Simulation summary

[PBEsol] SrPdAuSi2 in I-4m2, +1.2% uniaxial strain along [110]: softest optical mode frequency at q = 0 (negative if unstable) = 59.21 cm⁻¹
[PBEsol] strontium titanate (SrTiO3) in R3c, no. 161 (remark: without LO-TO splitting): highest-frequency Γ mode without LO–TO splitting = 823 cm⁻¹; vs measured: SrTiO3 (cubic perovskite, Pm-3m): highest zone-centre phonon 546 cm⁻¹ (earlier experimental reports)
[PBEsol] Sc2In2S in R-3m, no. 166: E_f = -0.97 eV per atom
[B1WC] Cu2InGaSe2S2 in Fmm2, no. 42, under uniaxial strain of -2.25% in the [010] direction: calculated electronic band gap = 1.06 eV; vs measured: Cu2InGaSe2S2 (alloy, I-42d): band gap 1.56 eV (nanostructure, 295 K, optical absorption)